Simulation summary

crystal	symmetry	case	measured	method	remark	result
monoclinic Sr2BiNbO6	C2/m, monoclinic	-	-	WC	-	formation energy -2.64 eV/atom
hexagonal CrV2WN4	P-6m2, hexagonal	P-6m2 chemical order, 18% hetero-pairs	-	PBEsol+DMFT	-	largest lasting moment of a d shell in the paramagnet 0.556 μB; largest instantaneous moment of a d shell 1.989 μB; mass enhancement of the quasiparticles 1.345
tetragonal Ta4Pd	I4/m, tetragonal	at 10 GPa	-	DFT (PBEsol)	-	volume 16.4 Å³/atom
monoclinic hafnium triselenide (HfSe3)	P2_1/m, monoclinic	-	-	rev-vdW-DF2	-	density of states within about 0.2 eV of the Fermi level 0.118 states/eV per atom
CsHgAlF6	P312	-	-	SCAN0	-	calculated band gap 6.32 eV
triclinic MgPb3TeS2Se	P1, triclinic	-	-	DFT (PBEsol)	-	mean electron effective mass 0.23 m_e
monoclinic C14H8N2	P2_1, monoclinic	-	-	HSE06+D3(BJ)	doubtful: this method may have relaxed the cell to another structure than the given one	mean electron effective mass 2.12 m_e
rhombohedral ordered CdS0.5Te0.5	R3m, rhombohedral	R3m chemical order, 12% hetero-pairs	-	DFT (r2SCAN)	-	volume 30.1 Å³/atom
Ba2AlP2	Cmc21	-	-	hybrid DFT (HSE06)	doubtful	density of states within about 0.2 eV of the Fermi level 0.248 states/eV per atom
trigonal Ni2InSn2	P3m1, trigonal	-	-	PET-OMat-S (machine-learned potential)	-	elastic constant C44 24.26 GPa; Poisson's ratio (Hill average) 0.385; longitudinal speed of sound in a polycrystal 3.760 km/s; transverse speed of sound in a polycrystal 1.625 km/s; elastic Debye temperature 206.0 K
trigonal TaNbInB	P-3m1, trigonal	-	-	DFT (PBEsol)	-	formation energy -0.42 eV/atom
ferberite (ferrous tungstate)	P2/c, monoclinic	-	volume 11.25 Å³/atom (diffraction)	WC	-	volume 10.8 Å³/atom
Pd2Ga3	P63/mmc	-	-	PET-OMat-S (machine-learned potential)	-	elastic constant C11 84.83 GPa; elastic constant C12 88.61 GPa; elastic constant C13 70.67 GPa; elastic constant C33 142.7 GPa; elastic constant C44 52.02 GPa
orthorhombic Ge4SOTe2	Fmm2, orthorhombic	-	-	PET-MAD-S 1.6 (machine-learned potential)	-	lowest optical phonon at the zone centre (negative if imaginary) 38.93 cm⁻¹
trigonal ordered Ga0.75Al0.25Se0.75S0.25	P3m1, trigonal	-	-	PET-MAD-S 1.6+D3(BJ) (machine-learned potential)	without LO-TO splitting	highest zone-center phonon frequency 418 cm-1
HfPt2Ni	I4/mmm	-	-	HISS	-	density of states within about 0.2 eV of the Fermi level 0.274 states/eV per atom; mean Fermi velocity 6.871 10⁵ m/s